Computed values

## Hf4InGeC2 (P-6m2, No. 187)
r2SCAN meta-GGA results
volume per atom: 16.7 Å³/atom

## Sc6AsP2S3 (C2/m, No. 12)
r2SCAN meta-GGA results
modulus of rigidity: 68.9 GPa
elastic modulus: 168 GPa
Poisson coefficient: 0.22
density ρ: 3.74 g/cm^3
bulk modulus of elasticity: 99.4 GPa
universal anisotropy index A^U: 0.35

## CaMg9Ag2 (I41/amd, No. 141)
r2SCAN meta-GGA results
abs. cross section per particle volume (small sphere in water, 400–700 nm): 13 μm²/μm³
abs. cross section per particle volume (small sphere in water, 700–1350 nm): 2.5 μm²/μm³

## lanthanum orthochromite (R-3c, No. 167)
r²SCAN+U results
∂Eg/∂p: 5.4 meV/GPa
calculated hydrostatic deformation potential of the gap (dE_g/dlnV): -1.04 eV
calculated derivative of the smallest direct gap with respect to ln V: -1.08 eV
normalized volume derivative of the magnetic moment, (V/M)(dM/dV): 0.24
bulk modulus of elasticity: 191 GPa
expt.: LaCrO3 (Pnma): bulk modulus 188 GPa (high-pressure neutron powder diffraction at room temperature)

## La4BiPS2 (P2/m, No. 10)
r²SCAN+rVV10 results
electronic DOS at the Fermi energy: 0.41 per eV per atom

## TlMgInBr6 (P312, No. 149)
r²SCAN+rVV10 shifted to the HSE06 gap results
static refractive index n(0): 1.95
high-frequency relative permittivity: 3.80
refractive index at 589 nm: 2.02
optical anisotropy Δn in the long-wavelength limit: 0.003
double refraction for 589 nm light: 0.004
νd: 18

## NiRuSbO6 (P-31c)
r²SCAN+U results
electric field gradient Vzz at O: -8.72 ×10²¹ V/m²
ηQ(O): 0.19
modulus of the oxygen nuclear quadrupole coupling e²Qq/h: 5.40 MHz
highest ν_NQR(O): 1.61 MHz

## ordered BaTe0.2Se0.8 (Immm, No. 71)
r²SCAN+rVV10 results
enthalpy of formation: -2.33 eV per atom

## BaBeNpS4 (P21/m, No. 11)
r2SCAN meta-GGA results
CBM effective mass: 14.00 m_e

## RbMgScF6 (Imma, No. 74)
r²SCAN shifted to the HSE06 gap results
direct optical absorption onset E_onset at 1 μm⁻¹: 8.58 eV
calculated excess of the optical onset over the energy gap: 0.28 eV
direct optical absorption onset E_onset at 10 μm⁻¹: 9.16 eV
direct-transition absorption coefficient α(589 nm): 0.00 per μm
theoretical maximum power conversion efficiency of a 0.5 μm thick solar cell from direct absorption: 0.0 %

## C28H22N4 (P-1, No. 2)
r²SCAN+rVV10 results
2p-projected electron count per C site in the occupied bands: 2.8
DOS-weighted average of E − E_VBM over occupied C 2p states: -5.52 eV
1s-projected electron count per H site in the occupied bands: 0.7
DOS-weighted average of E − E_VBM over occupied H 1s states: -6.34 eV
2p-projected electron count per N site in the occupied bands: 2.9
DOS-weighted average of E − E_VBM over occupied N 2p states: -5.20 eV

## TaNbMo2B4 (Amm2, No. 38)
r2SCAN meta-GGA results
calculated band gap in the presence of spin-orbit coupling: 0.00 eV

## Cs3CdH5 (I4/mcm, No. 140)
r2SCAN meta-GGA results
stiffness coefficient c11: 20.5 GPa
stiffness coefficient c12: 7.3 GPa
stiffness coefficient c13: 8.9 GPa
stiffness coefficient c33: 26.7 GPa
stiffness coefficient c44: 10.4 GPa
stiffness coefficient c66: 9.5 GPa

## CaRuF5 (C2/c)
r²SCAN shifted to the HSE06 gap results
static refractive index n(0): 1.57
high-frequency relative permittivity: 2.46
refractive index at 589 nm: 1.59
optical anisotropy Δn in the long-wavelength limit: 0.039
double refraction for 589 nm light: 0.060
direct optical absorption onset E_onset at 1 μm⁻¹: 2.69 eV

## Nb2Co3Ir (P63/mmc, No. 194)
r2SCAN meta-GGA results
partial DOS of Nb 4d states at EF per eV and Nb atom: 1.47
partial DOS of Co 3d states at EF per eV and Co atom: 1.04
partial DOS of Ir 5d states at EF per eV and Ir atom: 0.54

## Ta6RhPt5 (Immm, No. 71)
r2SCAN meta-GGA results
partial DOS of Ta 5d states at EF per eV and Ta atom: 0.66
partial DOS of Rh 4d states at EF per eV and Rh atom: 0.43
partial DOS of Pt 5d states at EF per eV and Pt atom: 0.27